| compound | space group | system | experimental value | method | remark | result |
|---|---|---|---|---|---|---|
| FePtNi6 | Fm-3m | -1.5% uniaxial strain along [111] | - | DFT (PBEsol) | - | density of states within about 0.2 eV of the Fermi level 1.136 states/eV per atom; spin polarisation near the Fermi level -67.70 %; largest spin moment on one atom 2.958 μB; energy relative to the unstrained cell 2.956 meV/atom; uniaxial stress, positive in tension -5.619 GPa |
| PdCuAl4 | P4/mmm | - | - | PET-OMat-S (machine-learned potential) | - | volume 17.0 Å³ per atom |
| MgZnO2 | P3m1 | at 2.5 GPa | - | DFT (PBEsol) | - | change in volume -1.798 % |
| YAlO3 | R-3c | +2% biaxial strain in the (0001) plane, other dimensions held | - | PET-MAD-S 1.6 (machine-learned potential) | - | energy relative to the unstrained cell 13.31 meV/atom; mean in-plane stress, positive in tension 10.07 GPa |
| Al5N2Sb2As | C2 | - | - | WC | doubtful: it includes the strain energy of another functional's geometry | formation energy -0.47 eV per atom |
| Ni2Cu3 | C2/m | - | - | PET-OMAD-S (machine-learned potential) | - | volume 10.9 Å³ per atom |
| AlSb | F-43m | - | Poisson's ratio = 0.268 (isotropic average of measured elastic constants), Knoop hardness = 395 kgf/mm² (sphalerite, 25 g load), longitudinal speed of sound = 4.91 km/s, transverse speed of sound = 2.84 km/s, Debye temperature = 292 K (referred to 0 K) | PBE+D3(BJ) | - | Poisson's ratio (Hill average) 0.271; Vickers hardness (empirical estimate) 4.559 GPa; longitudinal speed of sound in a polycrystal 4.790 km/s; transverse speed of sound in a polycrystal 2.685 km/s; elastic Debye temperature 288.0 K |
| KLaPdO3 | C2/m | +0.8% biaxial strain in the (010) plane | - | DFT (PBE) | - | longest distance from Pd to its first shell of neighbours 2.098 Å; strain normal to the (010) plane -0.312 % |
| ScBiTi2O6 | R3 | - | - | DFT (PBEsol) | - | magnetic moment 0.19 μB per atom |
| cubic perovskite SrTiO3 | - | - | highest zone-centre phonon = 544 cm⁻¹ (cubic perovskite, single crystal, 300 K, infrared ellipsometry) | DFT (r2SCAN) | without LO-TO splitting | highest zone-center phonon 546 cm⁻¹ |
| CTi2O6 | C2 | - | - | DFT (PBEsol) | - | volume 13.4 Å³ per atom |
| Mo3VS8 | P-6m2 | - | - | PBE+D3(BJ) | - | volume 17.1 Å³ per atom |